First-principles data

At the HSE12s level, a (101̄1) slab of AlB2-type TiB₂ (P6/mmm, No. 191) (film thickness 10.1 Å) shows a calculated band gap of 0.00 eV. As measured, bulk TiB2 (P6/mmm) has a band gap of 0 eV (a metal, no gap).

According to DFT-HSE06, a (110) slab of TaMo₂ (P4/mmm, No. 123) (film thickness 4.5 Å) has a calculated band gap of 0.00 eV.

At the DFT-PBEsol level, a (101̄0) slab of Y₃ZnGa₂ (P3̄m1, No. 164) (film thickness 4.3 Å) shows a calculated band gap of 0.00 eV.

According to DFT-HSE06, a (010) slab of Ca₆IrAg₅ (Cmmm, No. 65) (film thickness 7.6 Å) has a calculated band gap of 0.00 eV.

At the HISS level, a (100) slab of BaMg₂O₃ (Immm, No. 71) (film thickness 7.1 Å) shows a calculated band gap of 4.51 eV.

According to vdW-DF-C09, the (010) surface of Ba6NO3F2 (C2/m) (11.7 Å film) has a calculated band gap of 0.00 eV.

According to r2SCAN+SOC, a (100) slab of CeRu₂P₂ (I4/mmm, No. 139) (film thickness 8.0 Å) has a calculated band gap of 0.00 eV.

At the DFT-HSE06 level, a (001) slab of GdP₅ (P2₁/m, No. 11) (film thickness 10.4 Å) (remark: doubtful: the cell's symmetry or starting geometry may have kept it from a lower structure) shows a calculated band gap of 0.00 eV.

At the MS-PBEl level, Al₂PBi (I4̄2d, No. 122) shows a calculated band gap of 1.15 eV.

At the DFT-HSE06 level, the (100) surface of SrMg2AuGa (I4mm) (8.9 Å film) shows a calculated band gap of 0.00 eV.

At the LDA+SOC level, CuI (P3̄m1, No. 164) shows a calculated band gap of 1.20 eV. Measurements on CuI (F-43m) find a band gap of 2.95 eV.

At the AM05 level, a (100) slab of ZrCoPt₂ (I4/mmm, No. 139) (film thickness 7.8 Å) shows a calculated band gap of 0.00 eV.